Computed values

At the HSE06 level, BeSiP2 [Pna21] shows a density ρ of 2.479 g/cc, a mean nearest-neighbour distance of 2.184 Å, a lattice parameter a of 6.214 Å, a lattice constant b of 7.192 Å, a lattice parameter c of 5.939 Å and an average distance from the P site to its 4 nearest neighbors of 2.210 Å.
According to r2SCAN, TlGaAlP3 [P3m1] has a density ρ of 4.843 g/cc, a mean nearest-neighbour distance of 2.397 Å, a lattice parameter a of 3.984 Å, a lattice parameter c of 9.830 Å and an average distance from the Tl site to its 4 nearest neighbors of 2.544 Å.
At the r2SCAN level, Nb5Si [Cmmm] shows a density ρ of 7.925 g/cc, a mean nearest-neighbour distance of 2.781 Å, a lattice parameter a of 4.370 Å, a lattice constant b of 13.58 Å, a lattice parameter c of 3.480 Å and an average distance from the Nb site to its 14 nearest neighbors of 3.017 Å.
According to r²SCAN+rVV10, ordered HgSe0.5Te0.5 [R3m] has a density ρ of 9.729 g/cc, a mean nearest-neighbour distance of 2.927 Å, a lattice parameter a of 4.100 Å, a lattice parameter c of 21.38 Å and an average distance from the Hg site to its 3 nearest neighbors of 2.926 Å.
At the HSE06 level, CdZn5STe4Se [Cm] shows a density ρ of 5.376 g/cc, a mean nearest-neighbour distance of 2.535 Å, a lattice parameter a of 15.87 Å, a lattice constant b of 4.247 Å, a lattice parameter c of 10.10 Å and a β (conventional cell) of 105.8 deg.
According to PBEsol, RbC2O2 [C2/m] has a density ρ of 2.820 g/cc, a mean nearest-neighbour distance of 1.570 Å, a lattice parameter a of 11.06 Å, a lattice constant b of 6.864 Å, a lattice parameter c of 4.389 Å and a β (conventional cell) of 90.55 deg. Measurements on it find a = 10.791, b = 6.849, c = 4.452 Å (295 K, X-ray powder diffraction, on the paper's own axes).
According to r2SCAN, NiPt [R-3m] has a density ρ of 15.85 g/cc, a mean nearest-neighbour distance of 2.517 Å, a lattice parameter a of 2.685 Å, a lattice parameter c of 25.57 Å and an average distance from the Ni site to its 12 nearest neighbors of 2.601 Å.
According to r2SCAN, LiYAuTl [F-43m] has a density ρ of 10.20 g/cc, a mean nearest-neighbour distance of 2.973 Å, a lattice parameter a of 6.866 Å and an average distance from the Tl site to its 8 nearest neighbors of 2.973 Å.
At the r2SCAN level, Y2LuInO [P4/mmm] shows a density ρ of 7.569 g/cc, a mean nearest-neighbour distance of 2.545 Å, a lattice parameter a of 4.805 Å, a lattice parameter c of 4.595 Å and an average distance from the Lu site to its 2 nearest neighbors of 2.298 Å.
According to r2SCAN, LaYSeTe [R3m] has a density ρ of 6.240 g/cc, a mean nearest-neighbour distance of 2.970 Å, a lattice parameter a of 4.302 Å, a lattice parameter c of 21.64 Å and an average distance from the Te site to its 6 nearest neighbors of 3.214 Å.
According to r2SCAN, NbCuSn [P63/mmc] has a density ρ of 8.986 g/cc, a mean nearest-neighbour distance of 2.699 Å, a lattice parameter a of 4.490 Å, a lattice parameter c of 5.824 Å and an average distance from the Nb site to its 14 nearest neighbors of 2.965 Å.
According to r2SCAN, Sc3As2 [R-3m] has a density ρ of 4.211 g/cc, a mean nearest-neighbour distance of 2.681 Å, a lattice parameter a of 6.274 Å, a lattice parameter c of 19.76 Å and an average distance from the As site to its first coordination shell of 2.902 Å.
According to PBEsol, CaGe [Cmcm] has a density ρ of 3.891 g/cc, a mean nearest-neighbour distance of 2.824 Å, a lattice parameter a of 4.496 Å, a lattice constant b of 10.74 Å, a lattice parameter c of 3.984 Å and an average distance from the Ge site to its 9 nearest neighbors of 2.994 Å. In experiments on CaGe (Cmcm), a = 4.57, b = 10.832, c = 3.998 Å (single crystal, 200 K, single-crystal X-ray diffraction, on the paper's own axes).
According to r2SCAN, Mg2Sb2Se3SI2 [Cm] has a density ρ of 4.891 g/cc, a mean nearest-neighbour distance of 2.656 Å, a lattice parameter a of 13.56 Å, a lattice constant b of 4.037 Å, a lattice parameter c of 10.12 Å and a β (conventional cell) of 92.57 deg.
At the r²SCAN+rVV10 level, ordered TiSe1.5Te0.5 [P-6m2] shows a density ρ of 5.397 g/cc, a mean nearest-neighbour distance of 2.626 Å, a lattice parameter a of 3.547 Å, a lattice parameter c of 25.99 Å and an average distance from the Ti site to its 6 nearest neighbors of 2.627 Å.
According to r2SCAN, Nb3B2 [P4/mbm] has a density ρ of 7.858 g/cc, a mean nearest-neighbour distance of 2.229 Å, a lattice parameter a of 6.207 Å, a lattice parameter c of 3.295 Å and an average distance from the Nb site to its first coordination shell of 2.598 Å. In the lab, it shows a density of 8 g/cm³ (X-ray) and a = 6.185, c = 3.28 Å (tetragonal).